According to HSE06+D3, TlAgSe (Pnma) has a formation energy of -0.29 eV/atom. Experiment gives it a formation enthalpy of -74.3 kJ/mol, or -0.2567 eV/atom (298 K, EMF). According to r2SCAN, an upper bound, Al₃ScC₃ (P6₃/mmc) has a depth of the polar well of 0.0 meV per atom and a barrier to reversing the polarisation of 0.0 meV per atom. According to DFT (r2SCAN), KCs₂SbF₆ (R3m) has a density of 4.24 g/cm³, an energy above competing phases of 58 meV/atom and a cohesive energy of 3.80 eV/atom. According to r2SCAN+D4, UHg₂O₄ (P2/m) has an electron effective mass of 6.00 m_e. According to PBEsol, Reuss's bound at 300 K, NbB₂ (R3̄m) has a Reuss bulk modulus at 300 K by PBEsol of 278 GPa. At the DFT (r2SCAN) level, Lu₂RbO₂F₃ (Cmmm) shows a formation energy of -3.77 eV/atom. According to DFT (PBEsol), Na5Si(PO4)3 (R32) has a formation energy of -2.35 eV/atom. At the DFT (r2SCAN) level, Ca2IrH6 (Fm-3m) shows a plasma energy in r2SCAN of 2.96 eV, a resistivity at 300 K of a square wire 8 nm wide in r2SCAN of 50.4 μΩ cm, a phonon-limited resistivity at 77 K by Ziman's formula in r2SCAN of 3.03 μΩ cm, a rise of the phonon-limited resistivity with temperature at 300 K of 0.46 % per K, a Drude lifetime of the electrons at 300 K in r2SCAN of 23.6 fs and a ratio of the highest to the lowest resistivity by direction in r2SCAN of 1. At the r2SCAN+rVV10 level, Pb₄OSe₃ (P4/nmm) shows a volume of 27.4 Å³/atom. According to r2SCAN+rVV10, HgMgCs₂Br₆ (Fm3̄m) has an electron effective mass of 0.21 m_e. According to r2SCAN, from the optical spectrum, Cd₃Li₅ (P6₃/mcm) has a plasma energy of the free electrons of 5.48 eV. At the PBEsol, fully quasi-harmonic level, Nb₂BN (Cmcm) shows a mean linear thermal expansion at 300 K in the full quasi-harmonic approximation by PBEsol of 6.0 10⁻⁶/K. According to r2SCAN+D4, ScHgSBr (Pmmn) has a density of 5.24 g/cm³, an energy above competing phases of 49 meV/atom and a states at Fermi level of 0.26 per eV per atom. At the r2SCAN, averaged at 300 K level, ZnGeN2 (Pmc21) shows a mean hole mass of 0.91 mₑ. At the DFT (r2SCAN) level, Pb₅Ca₂Sb (P4/mmm) shows a share of sunlight that a flat surface absorbs of 20 %, a plasmonic quality −ε1/ε2 at 532 nm of 1.82, a reflectance at 532 nm of 81 %, a transmittance of daylight through a film 10 nm thick of 23 %, a contrast of the reflectance between polarisations at 532 nm of 4 points and a ratio of the second-greatest to the greatest of the three principal plasma energies of 0.66. At the r2SCAN+rVV10 level, MgRbF₃ (P6₃/mmc) shows a magnetic moment of 0.00 μB/atom. According to DFT (r2SCAN), ThU₆O₄₄S₈ (Fm3̄) has a volume of 20.6 Å³/atom. At the r2SCAN+rVV10 level, ScLiCs₂Cl₆ (P3̄m1) shows a magnetic moment of 0.00 μB/atom. According to a calculation of masses (PBEsol's bands fitted to HSE06's, without spin-orbit coupling), Mg₂SrP₂ (P3̄m1) has an assured density-of-states mass of the electrons in HSE06 of 1.32 mₑ and a limited density-of-states mass of the electrons in HSE06 of 1.32 mₑ. According to DFT (r2SCAN), AgAcBaO₃ (Imm2) has a density of 7.13 g/cm³ and a cohesive energy of 5.21 eV/atom. According to DFT (r2SCAN), CaAlSi (P63/mmc) has a least plasma energy over polarisations of 3.36 eV, a share of sunlight that a flat surface absorbs of 55 %, a plasmonic quality −ε1/ε2 at 555 nm of 0.00, a reflectance at 555 nm of 38 %, a transmittance of daylight through a film 10 nm thick of 41 % and a contrast of the reflectance between polarisations at 555 nm of 5 points. According to DFT (r2SCAN), PtKRb (F4̄3m) has a density of 4.64 g/cm³, an energy above competing phases of 150 meV/atom and a cohesive energy of 2.45 eV/atom. According to DFT (r2SCAN), MnS₂ (Pnnm) has a largest atomic moment of 4.24 μB, a magnetisation of 0.00 T and a lead of parallel spins over the best other order of -127 meV per magnetic atom. Experimentally, MnS2 (Pa-3) has an ordered moment of 5 μB (for Mn, 4.2 K). At the r2SCAN, of the electrons alone, at long wavelengths level, MgF2 (C2/m) shows a refractive index of 1.330 and a birefringence of 0.026. As measured, MgF2 (P42/mnm) has a refractive index of 1.39 (at 633 nm) and a size of the birefringence of 0.012 (single crystal, green light, optically positive).